Crystal	Space group	System	Method	Remark	Result	experimental value
Mo<sub>2</sub>Se<sub>6</sub>Te<sub>2</sub>TiW	Cm, monoclinic	-1% (100) biaxial strain	PBE+D3(BJ)	-	cell parameter a 26.64 Å; b 3.303 Å; unit cell dimension c 5.792 Å; density 7.692 g cm⁻³; nearest-neighbor distance averaged over all atoms 2.554 Å; minimum first-shell distance around W 2.524 Å	-
In<sub>2</sub>N<sub>5</sub>Sc<sub>3</sub>	I4/mmm, tetragonal	+0.75% (110) biaxial strain	PBEsol	-	cell parameter a 3.217 Å; unit cell dimension c 22.97 Å; density 6.073 g cm⁻³; nearest-neighbor distance averaged over all atoms 2.234 Å; minimum first-shell distance around N 2.197 Å; distance from nitrogen to the furthest atom in its first coordination sphere 2.376 Å	-
berthierite (FeS<sub>4</sub>Sb<sub>2</sub>)	-	under 2 GPa pressure	r2SCAN	-	cell parameter a 11.13 Å; b 3.626 Å; unit cell dimension c 13.55 Å; density 5.195 g cm⁻³; nearest-neighbor distance averaged over all atoms 2.353 Å; minimum first-shell distance around Fe 2.230 Å	FeS4Sb2 (berthierite, Pnma) at ambient pressure: density 4.64 g/cm³; FeS4Sb2 (orthorhombic berthierite, Pnma): a = 11.385, b = 3.765, c = 14.147 Å (Pnma setting, powder XRD, on the paper's own axes)
CaNb<sub>2</sub>O<sub>6</sub>Sr	P4/mmm, tetragonal	-	LDA	-	cell parameter a 5.618 Å; unit cell dimension c 3.964 Å; density 5.434 g cm⁻³; nearest-neighbor distance averaged over all atoms 2.148 Å	-
Sb<sub>4</sub>Si<sub>3</sub>	P6<sub>3</sub>/m, hexagonal	-	PBEsol	-	cell parameter a 10.82 Å; unit cell dimension c 4.331 Å; density 4.321 g cm⁻³; nearest-neighbor distance averaged over all atoms 2.619 Å; smallest separation between any silicon atom and another atom 2.602 Å	-
Cr<sub>2</sub>HfW<sub>2</sub>Zr	Imm2, orthorhombic	-0.8% uniaxial strain parallel to [010]	PBEsol	-	cell parameter a 5.118 Å; b 5.227 Å; unit cell dimension c 7.271 Å; density 12.66 g cm⁻³; nearest-neighbor distance averaged over all atoms 2.712 Å; minimum first-shell distance around W 2.578 Å	-
δ-MoN	P63mc	-3% uniaxial strain along [1-100]	r2SCAN	-	cell parameter a 5.635 Å; unit cell dimension c 5.670 Å; density 9.187 g cm⁻³; strain averaged over the two transverse directions 0.765 %	unstrained MoN (hexagonal): density 9.2 g/cm³ (298 K); unstrained MoN (hexagonal, P63mc): a = 5.725, c = 5.608 Å (superstructure cell with doubled axes)
rhodochrosite (MnCO3)	R-3c	-	r2SCAN	-	cell parameter a 4.775 Å; unit cell dimension c 15.51 Å; density 3.739 g cm⁻³; nearest-neighbor distance averaged over all atoms 1.470 Å	a = 4.768, c = 15.635 Å (rhodochrosite, single crystal, X-ray diffraction), density 3.69 g/cm³ (rhodochrosite, natural mineral, typical average)
HfNbTi2O8	Pmmm	+2% (001) biaxial strain	r2SCAN	-	cell parameter a 3.111 Å; b 6.784 Å; unit cell dimension c 6.619 Å; density 5.885 g cm⁻³; nearest-neighbor distance averaged over all atoms 2.007 Å; minimum first-shell distance around O 1.962 Å	-
O<sub>6</sub>Pb<sub>2</sub>SnTi	I4mm, tetragonal	under 3 GPa pressure	PBE	doubtful: the cell's symmetry or starting geometry may have kept it from a lower structure	cell parameter a 5.538 Å; unit cell dimension c 9.037 Å; density 8.111 g cm⁻³; nearest-neighbor distance averaged over all atoms 2.042 Å; minimum first-shell distance around O 1.763 Å; distance from oxygen to the furthest atom in its first coordination sphere 2.050 Å	-
NbO<sub>4</sub>Ru	Cmmm, orthorhombic	+0.8% (100) biaxial strain	PBEsol	-	cell parameter a 6.460 Å; b 6.643 Å; unit cell dimension c 3.107 Å; density 6.426 g cm⁻³; nearest-neighbor distance averaged over all atoms 1.999 Å; minimum first-shell distance around Ru 1.989 Å	-
Ca3Mn2O7	Cmc21	-	r2SCAN	-	cell parameter a 19.39 Å; b 5.248 Å; unit cell dimension c 5.252 Å; density 4.253 g cm⁻³; nearest-neighbor distance averaged over all atoms 1.996 Å; minimum first-shell distance around Mn 1.885 Å	a = 19.418, b = 5.242, c = 5.235 Å (298 K, diffraction, on the paper's own axes)
MoS<sub>4</sub>Ta	P-6m2, hexagonal	-3.6% (0001) biaxial strain	PBE+D3(BJ)	-	cell parameter a 3.111 Å; unit cell dimension c 12.12 Å; density 6.625 g cm⁻³; nearest-neighbor distance averaged over all atoms 2.409 Å; minimum first-shell distance around Mo 2.390 Å; distance from molybdenum to the furthest atom in its first coordination sphere 2.390 Å	-
BaCaTi2O6	No. 99	-2% (001) biaxial strain	PBE	-	cell parameter a 5.422 Å; unit cell dimension c 4.610 Å; density 4.522 g cm⁻³; nearest-neighbor distance averaged over all atoms 2.003 Å; minimum first-shell distance around Ca 2.339 Å; distance from calcium to the furthest atom in its first coordination sphere 2.339 Å	-
chalcopyrite magnesium silicon nitride	-	+1.5% (001) biaxial strain	PBE	-	cell parameter a 4.693 Å; unit cell dimension c 7.891 Å; density 3.073 g cm⁻³; nearest-neighbor distance averaged over all atoms 1.855 Å; minimum first-shell distance around N 1.765 Å; distance from nitrogen to the furthest atom in its first coordination sphere 1.765 Å	unstrained MgSiN2 (Pna21): density 3140 kg/m³, or 3.14 g/cm³ (ceramic, 300 K)
Cd<sub>2</sub>GeHfLi<sub>4</sub>S<sub>8</sub>	Pm, monoclinic	under 0.5 GPa pressure	r2SCAN	-	cell parameter a 6.427 Å; b 7.873 Å; unit cell dimension c 6.934 Å; density 3.598 g cm⁻³; nearest-neighbor distance averaged over all atoms 2.359 Å; average Hf-site bond length (4 nearest neighbors) 2.385 Å	-
Cs2InSbBr6	Fm-3m	-	PBEsol	-	cell parameter a 11.51 Å; density 4.281 g cm⁻³; nearest-neighbor distance averaged over all atoms 3.067 Å	-
Au<sub>2</sub>Na<sub>2</sub>SeTe	P4mm, tetragonal	under 0.5 GPa pressure	PBEsol	-	cell parameter a 4.319 Å; unit cell dimension c 7.226 Å; density 7.963 g cm⁻³; nearest-neighbor distance averaged over all atoms 2.888 Å; minimum first-shell distance around Te 2.849 Å; distance from tellurium to the furthest atom in its first coordination sphere 3.131 Å	-
MgZn5O6	P31m	-2.25% biaxial strain in the (0001) plane	PBE	-	cell parameter a 5.566 Å; unit cell dimension c 5.394 Å; density 5.132 g cm⁻³; nearest-neighbor distance averaged over all atoms 1.979 Å; minimum first-shell distance around Mg 1.964 Å; distance from magnesium to the furthest atom in its first coordination sphere 1.980 Å	-
BaMn<sub>4</sub>O<sub>12</sub>Sr<sub>3</sub>	P-6m2, hexagonal	-	PBE+U	-	cell parameter a 5.567 Å; unit cell dimension c 9.275 Å	-
C15 Be<sub>2</sub>Ti	-	under 9 GPa pressure	r2SCAN	-	cell parameter a 6.298 Å; density 3.505 g cm⁻³; nearest-neighbor distance averaged over all atoms 2.355 Å	Be2Ti (C15, Fd-3m) at ambient pressure: a = 6.45 Å; Be2Ti (Fd-3m) at ambient pressure: density 3.23 g/cm³
Hf<sub>2</sub>O<sub>5</sub>Sr<sub>2</sub>Te	I422, tetragonal	under 6 GPa pressure	r2SCAN	-	cell parameter a 5.757 Å; unit cell dimension c 9.587 Å; density 7.734 g cm⁻³; nearest-neighbor distance averaged over all atoms 2.310 Å; minimum first-shell distance around Te 2.690 Å; distance from tellurium to the furthest atom in its first coordination sphere 3.167 Å	-
yttrium niobate (YNbO<sub>4</sub>)	Cmmm, orthorhombic	-	r2SCAN	-	cell parameter a 6.909 Å; b 7.121 Å; unit cell dimension c 3.233 Å; density 5.133 g cm⁻³; nearest-neighbor distance averaged over all atoms 2.023 Å	YNbO4 (β-fergusonite, C2/c): density 5.57 g/cm³ (calculated from cell)
InN<sub>2</sub>Sc	C2/m, monoclinic	-1.6% (001) biaxial strain	PBEsol	-	cell parameter a 20.88 Å; b 3.176 Å; unit cell dimension c 5.657 Å; density 6.683 g cm⁻³; nearest-neighbor distance averaged over all atoms 2.238 Å; minimum first-shell distance around Sc 2.197 Å	-